DFT results

We ran DD-r2SCANH on cotunnite (PbCl2) (space group Pnma) and found that its computed largest Eg near the Fermi energy is 5.643 eV and its computed electronic gap between occupied and empty levels is 5.643 eV. Experiment gives it a band gap of 4.88 eV (orthorhombic, 298 K). We ran MS2 on a neutral iodine vacancy defect (5-fold site) in Rb2PdI6 (rubidium hexaiodopalladate) (space group I4/m, tetragonal) (36-atom simulation cell) and found that its computed largest Eg near the Fermi energy is 0.414 eV and its computed electronic gap between occupied and empty levels is 0.414 eV. We ran MS-B86bl on Br substituting for Te (site 1 of 3) in Cd8Se5Te3 (space group P3m1) (1 in 9) and found that its computed largest Eg near the Fermi energy is 0.203 eV and its computed electronic gap between occupied and empty levels is 0.000 eV. We ran hybrid DFT (HSE06) on a phosphorus atom occupying a sulfur lattice site (site 3 of 4) in Ti2Sn2S5Se3 (space group Cm, monoclinic) (site fraction 1/10) and found that its computed largest Eg near the Fermi energy is 0.202 eV and its computed electronic gap between occupied and empty levels is 0.000 eV. We ran B1WC on a zinc atom occupying a silicon lattice site (site 2 of 2) in 4H-silicon carbide (site fraction 1/16) (remark: doubtful: the moment doesn't fit the electron count, so bands are partly filled on this k-mesh) and found that its computed largest Eg near the Fermi energy is 1.499 eV, its computed electronic gap between occupied and empty levels is 0.000 eV, its net spin magnetic moment per cell is 1 μB and its largest atomic spin magnetic moment is 0.135 μB. Measurements on undoped SiC (4H, P63mc) find a band gap of 3.23 eV (approximate). When H2NiC2N4 (space group Pnnm, orthorhombic) is calculated with hybrid DFT (HSE06), the computed largest Eg near the Fermi energy is 3.951 eV, the computed electronic gap between occupied and empty levels is 3.951 eV and the largest atomic spin magnetic moment is 1.702 μB. We ran PBE0-1/3 on a neutral sulfur vacancy defect (site 1 of 3) in Ag2SbBS4 (space group Pmn2_1, orthorhombic) (32-atom simulation cell) and found that its computed largest Eg near the Fermi energy is 2.427 eV and its computed electronic gap between occupied and empty levels is 2.427 eV. We ran PBE0-1/3 on a neutral zirconium vacancy defect (site 2 of 4) in CaPb3Zr4O12 (space group P1, triclinic) (40-atom simulation cell) and found that its computed largest Eg near the Fermi energy is 3.637 eV and its computed electronic gap between occupied and empty levels is 3.637 eV. We ran SCAN on Mo substituting for Al in Al2O3 (space group Pbcn) (6.25% Mo) and found that its computed largest Eg near the Fermi energy is 2.584 eV and its computed electronic gap between occupied and empty levels is 2.584 eV. Measurements on undoped Al2O3 (R-3c) find a band gap of 9.57 eV (at an unstated temperature, by vacuum ultraviolet spectroscopy). When a lithium atom occupying a silver lattice site in AgAsO3 (space group R-3, rhombohedral) (site fraction 1/8) is calculated with r2SCAN0, the computed largest Eg near the Fermi energy is 3.426 eV and the computed electronic gap between occupied and empty levels is 3.426 eV. When InGaWO6 (space group P-421m) is calculated with hybrid DFT (HSE06), the computed largest Eg near the Fermi energy is 2.969 eV and the computed electronic gap between occupied and empty levels is 2.969 eV. When Cs2ZrO3 (caesium zirconate) (space group Cmcm, orthorhombic) is calculated with hybrid DFT (HSE06), the computed largest Eg near the Fermi energy is 5.444 eV and the computed electronic gap between occupied and empty levels is 5.444 eV. We ran r2SCAN+D3(BJ)-ATM on Na substituting for Mg in Mg2C3 (space group Pnnm) (1 in 16) (remark: doubtful: the moment doesn't fit the electron count, so bands are partly filled on this k-mesh) and found that its computed largest Eg near the Fermi energy is 1.683 eV and its computed electronic gap between occupied and empty levels is 0.000 eV. When a palladium atom occupying a titanium lattice site in half-Heusler TiPtGe (site fraction 1/8) is calculated with LAK, the computed largest Eg near the Fermi energy is 0.493 eV and the computed electronic gap between occupied and empty levels is 0.000 eV. When a sheet of Ge2SeTe (under +0.75% of biaxial strain in its plane) is calculated with DFT (LDA), the computed largest Eg near the Fermi energy is 0.651 eV and the computed electronic gap between occupied and empty levels is 0.651 eV. When a bismuth atom occupying a zirconium lattice site in a sheet of HfZrS2Se2 (25% Bi doping) is calculated with hybrid DFT (HSE06), the computed largest Eg near the Fermi energy is 1.872 eV and the computed electronic gap between occupied and empty levels is 0.000 eV.